Simulation summary

HSE06 gives orthorhombic V5W3 in Cmmm, #65 a volume of 14.1 A^3/atom.
optB88-vdW gives tetragonal NiPdCu4Zn6 in I4/mmm, #139 (remark: doubtful: it includes the strain energy of another functional's geometry) an enthalpy of formation of -0.15 eV/atom.
r2SCAN+SOC predicts that rhombohedral BaPdGe2 in R-3m, #166 has a D(E) averaged from about 0.2 eV below to about 0.2 eV above E_F of 0.342 states/eV per atom and an average Fermi velocity of 5.772 10⁵ m/s.
r2SCAN+D3(BJ) predicts that hexagonal TaW3S2Se6 in P-6m2, #187 has a D(E) averaged from about 0.4 eV below to about 0.4 eV above E_F of 0.169 states/eV per atom.
PBEsol gives the W_V defect in orthorhombic VCrB2 in Amm2, #38 (1 out of 7) a D(E) averaged from about 0.4 eV below to about 0.4 eV above E_F of 0.544 states/eV per atom.
PBEsol predicts that Cl substituting for S in KNa2PO3S in Cm (1 in 4) has a substitutional energy of 0.82 eV.
r2SCAN gives a tetragonal ordered Rb0.5Li0.5Cl(100) slab in P4/nmm, #129 (9.4 Å thin film) an ionization potential of 6.75 eV.
vdW-DF2 gives the Te_Cu defect (site 2 of 2) in kesterite Cu2ZnGeS4 (1 out of 8) a calculated largest gap near E_F of 0.247 eV and a calculated E_LUMO − E_HOMO of 0.043 eV. As measured, undoped Cu2ZnGeS4 (I-4) has a band gap of 2.25 eV (single crystal, spectroscopic ellipsometry at room temperature).